Experimentally, unstrained In0.75Ga0.25As (alloy, F-43m) has a band gap of 0.57 eV (12 K, band-to-band photoluminescence peak). At the HSE06 level, In3GaAs4 (P-43m, #215) (keeping the In3GaP4 lattice) shows a calculated band gap of 1.35 eV.

At the HSE06@PBE level, BeZnO2 (Pmn21) (-3% biaxial strain in the (001) plane, other dimensions held) shows a calculated band gap of 4.27 eV.

According to WC, GaSbO4 (P3_121, #152) (keeping the GaAsO4 lattice) has a calculated band gap of 1.97 eV.

At the PBEsol level, MnFePd3Ni3 (P-4m2, #115) (+1% equibiaxial strain in (001), other strain components zero) shows a calculated band gap of 0.00 eV.

In experiments on Al0.25Ga0.75N (alloy), the optical gap is 4.2 eV (film, nanostructure, 10 K, approximate absorption edge, waveguide layer in GaN quantum dot heterostructure, photoluminescence excitation). At the LDA level, Ga3AlN4 (Pm, #6) (+4.5% shear deformation between [010] and [001]) shows a calculated band gap of 2.26 eV.

At the rVV10 level, PbZnTe2 (P3m1, #156) shows a calculated band gap of 0.33 eV.

According to MS2, Ni3AgCu2In2 (Pmm2, #25) has a calculated band gap of 0.00 eV.

At the LDA level, antifluorite Na2O (+2.4% uniaxial deformation along [111], cell otherwise fixed) shows a calculated band gap of 2.08 eV.

At the HSE06 level, LaYH6O6 (P-6, #174) (keeping the YInH6O6 lattice) shows a calculated band gap of 5.77 eV.

According to r²SCAN, Ga5InN6 (P3m1, #156) has a calculated band gap of 1.19 eV.

At the r2SCAN+rVV10 level, InAl2N3 (Cmc2_1, #36) ([001] axis strained uniaxially by -1.5%) shows a calculated band gap of 2.01 eV.

Experimentally, MgTe (P63mc) has a band gap of 3.49 eV (β, wurtzite, direct). According to HSE06@PBE, wurtzite MgTe has a calculated band gap of 3.28 eV.

At the PBE+SOC level, AgCuI2 (P3m1, #156) shows a calculated band gap of 0.85 eV.

At the optB88-vdW level, RuBr3 (P6_3/mcm, #193) (biaxial ε∥ = -2.4%, (0001) plane) shows a calculated band gap of 0.00 eV.

According to PBEsol, HfNb2N3 (I4/mmm, #139) ([001] axis strained uniaxially by -2%) has a calculated band gap of 0.00 eV.

According to PBE, Ti3Co5 (Im-3m, #229) has a calculated band gap of 0.00 eV.

Experiment gives unstrained Nb3Pt (A15, Pm-3n) a band gap of 0 eV (a metal, no gap). According to r²SCAN, A15 Nb3Pt (biaxial ε∥ = -3%, (111) plane) has a calculated band gap of 0.00 eV.

At the r2SCAN+D3(BJ) level, B2NP (Cmm2) shows a calculated band gap of 1.00 eV.

Measurements on unstrained ScTlS2 (P63/mmc) find a band gap of 1.51 eV (optical). At the r²SCAN level, ScTlS2 (P6_3/mmc, #194) (+3.6% shear deformation between [0001] and [1-100]) shows a calculated band gap of 1.15 eV.

According to r²SCAN, Li2LuInO4 (I-4m2, #119) (keeping the Li2ScInO4 lattice) has a calculated band gap of 3.24 eV.

At the PBEsol level, In4GaSb3P2 (Imm2) shows a calculated band gap of 0.00 eV.

At the SCAN level, In2PSb (P3m1, #156) (biaxial ε∥ = -0.5%, (11-20) plane) shows a calculated band gap of 0.00 eV.

According to PBEsol, TaNbO5 (Pm) (-2% biaxial strain in the (001) plane) has a calculated band gap of 2.15 eV.

At the HSE06@PBE level, MgZr2O5 (Cmcm) (-1.5% biaxial strain in the (001) plane) shows a calculated band gap of 6.50 eV.

According to PBE, MgTiCo6C2 (P4/mmm, #123) ([100] axis strained uniaxially by +1%) has a calculated band gap of 0.00 eV.

At the HSE06@PBE level, Cd2HgS3 (I-4m2) (-2% biaxial strain in the (001) plane) (remark: doubtful: the k-mesh, or the interpolation on it, may be too coarse) shows a calculated band gap of 1.37 eV.

Measurements on unstrained GaSe (P63/mmc) find a band gap of 2.0 eV. According to HSE06, 2H β-GaSe (biaxial ε∥ = +1.2%, (0001) plane) has a calculated band gap of 1.41 eV.

At the HSE03 level, GeSi3 (R3m, #160) (biaxial ε∥ = -1%, (0001) plane) shows a calculated band gap of 0.85 eV.

According to GLLB-SC, PbZrO3 (Amm2, #38) ([010] axis strained uniaxially by -1%) has a calculated band gap of 4.80 eV.

According to HSEsol, Co3GeSnS2 (R-3m) (-1.5% biaxial strain in the (0001) plane) has a calculated band gap of 0.00 eV.

According to HSE06, In3GaN4 (P3m1, #156) ([0001] axis strained uniaxially by +1.6%) has a calculated band gap of 0.75 eV.

As measured, GaAl3O6 (alloy, R-3c) has a band gap of 7.88 eV (film, XPS energy-loss onset). At the PBEsol level, GaAl3O6 (R-3, #148) (R-3 configuration, 50% heteroatomic pairs) shows a calculated band gap of 4.82 eV.